Calculated properties

| crystal | space group | theory | mean atomic volume [Å³ per atom] | observed |
|---|---|---|---|---|
| NaAg3C2O6 | P-3m1 | DFT-PBE | 13.7 | - |
| Ag | Fm-3m | revPBE | 18.4 | volume = 16.87 Å³/atom (diffraction) |
| Ge6SiC | #156 | DFT-PBEsol | 19.7 | - |
| Y2PCl3 | #123 | DFT-PBEsol | 26.1 | - |
| ReSTe | #216 | PET-MAD-S 1.6 (machine-learned potential) | 21.3 | volume = 21.19 Å³/atom (diffraction) |
| Li2TaNbO6 | #146 | DFT-PBEsol | 10.5 | - |
| MgCd3SSe3 | #160 | DFT-PBEsol | 26.8 | - |
| 2H-MoTe2 | - | rev-vdW-DF2 | 25.4 | volume = 24.96 Å³/atom (diffraction) |
| SnSiO4 | #65 | DFT-r2SCAN | 9.9 | - |
| L10 PdPt | - | SevenNet-0 (machine-learned potential) | 15.6 | - |
| Ni3In2Bi2 | #12 | vdW-DF-C09 | 19.1 | - |
| Ti2BC | #11 | r2SCAN+rVV10 | 10.5 | - |
| CoNi2Si6 | #164 | MACE-MPA-0 (machine-learned potential) | 13.3 | - |
| ZnO | - | PBE+D3 | 12.3 | volume = 11.90 Å³/atom (293 K, diffraction) |
| TiVSi4 | #22 | DFT-r2SCAN | 13.2 | - |
| β-Si3N4 | P63/m | CHGNet 0.3.0+D3(BJ) (machine-learned potential) | 10.4 | volume = 10.39 Å³/atom (200 K, diffraction) |
| Si2GeO6 | #21 | DFT-PBEsol | 14.9 | - |
| RbRu2Ge2 | #70 | DFT-PBE | 22.3 | - |
| ZrSn3Se3S5 | #1 | r2SCAN+D3(BJ) | 24.3 | - |
| AlGa2As3 | #36 | DFT-r2SCAN | 22.8 | - |
| lithium-intercalated graphite (LiC6) | - | DFT-PBEsol | 8.4 | - |
| HfNi2Si2 | #139 | DFT-PBEsol | 13.2 | - |
| hexagonal Ni3N | - | DFT-PBE | 9.9 | - |
| rutile MoO2 | P42/mnm | MACE-MPA-0 (machine-learned potential) | 12.2 | volume = 11.02 Å³/atom (diffraction) |
| HfZrSi2O8 | I-4 | MACE-MPA-0 (machine-learned potential) | 10.1 | - |
| In2GaAlO6 | #146 | SevenNet-l3i5 (machine-learned potential) | 11.0 | - |
| MgNi2In | #139 | DFT-PBE | 14.8 | - |
| CdZnTe2 | #160 | PET-OMAD-S (machine-learned potential) | 31.1 | - |
| GaInO3 | R3c | MACE-MPA-0 (machine-learned potential) | 11.4 | GaInO3 (P63/mmc): volume = 11.42 Å³/atom (diffraction) |
| S | #154 | PBE+D3(BJ) | 23.8 | S (Fddd): volume = 25.76 Å³/atom (298 K, diffraction) |
| In5GaAsSb5 | #8 | DFT-r2SCAN | 33.0 | - |
| Ti2AlN | P63/mmc | DFT-r2SCAN | 13.1 | - |